Formula & Space group & Case & Functional & Computed bandgap energy [eV] & measured \\
\hline
tetragonal LiFeBr$_4$ & #82 & lattice parameters set to LiFeCl$_4$ values & PBEsol & 0.62 & - \\
NbPd4 & I4/m & -1.5% biaxial strain in the (001) plane, other dimensions held & AM05 & 0.00 & - \\
GeSc2Te4 & R-3m & +1.5% biaxial strain in the (0001) plane, other dimensions held & HSE06 & 1.36 & - \\
orthorhombic BaAl$_2$O$_4$ & #40 & - & revPBE0 & 6.48 & BaAl2O4 (P63): optical gap = 6.5 eV (roughly, at 10 K, by ultraviolet excitation spectroscopy, on a powder) \\